Simulation summary

- BiPO4 (Cmcm): LDA calculated band gap 3.7 eV; vs measured: BiPO4 (P21/c): optical gap 3.8 eV (from a Tauc plot for an indirect gap, at an unstated temperature, by diffuse reflectance, on a powder)
- ordered CdS0.75Te0.25 (#25): HSE06@PBE calculated band gap 1.1 eV
- MnFeTe2 (P-3m1), (10-10) surface, 10.6 Å film: AM05 calculated band gap 0.0 eV
- BiNaSSe(11-20) surface (#160), 8.2 Å film: r2SCAN+D4 calculated band gap 2.0 eV
- PbMg3O4 (#107): HSE06@PBE calculated band gap 3.6 eV
- KF (Fm-3m): PBE calculated band gap 6.3 eV; vs measured: band gap 10.8 eV
- pyrite-type SnO2 (Pa-3), (001) surface, 7.8 Å film: PBE calculated band gap 0.7 eV; vs measured: bulk SnO2 (rutile, P42/mnm): band gap 3.7 eV (0 K)
- MoSeTe (#186), sheet, 3 layers: LDA calculated band gap 0.2 eV
- ordered Zr0.5Ti0.5Si2(010) surface (#38), 7.2 Å film: PBE calculated band gap 0.0 eV
- CuPt-ordered GaInAs2 (R3m), (11-20) surface, 4.2 Å film: optB88-vdW calculated band gap 1.5 eV; vs measured: Ga0.5In0.5As (alloy): band gap 0.8 eV (polycrystal, 100 K, direct, n = 5e16 to 2.5e18 cm-3, photoconductivity)
- PtSn2SSe5 (#8): PBE calculated band gap 0.5 eV
- PtTiSi (#216): PBE0 calculated band gap 2.4 eV
- Bi2Mg2Ca(0001) surface (#164), 15.2 Å film: PBE0@PBE calculated band gap 1.8 eV
- SnGe2SeTe2(11-20) surface (#156), 8.5 Å film: HSE06@PBE calculated band gap 1.1 eV
- ordered HfSi0.5Ge0.5O4 (#71): HSE06@PBE calculated band gap 3.5 eV
- HfSSe (#156): LDA calculated band gap 0.4 eV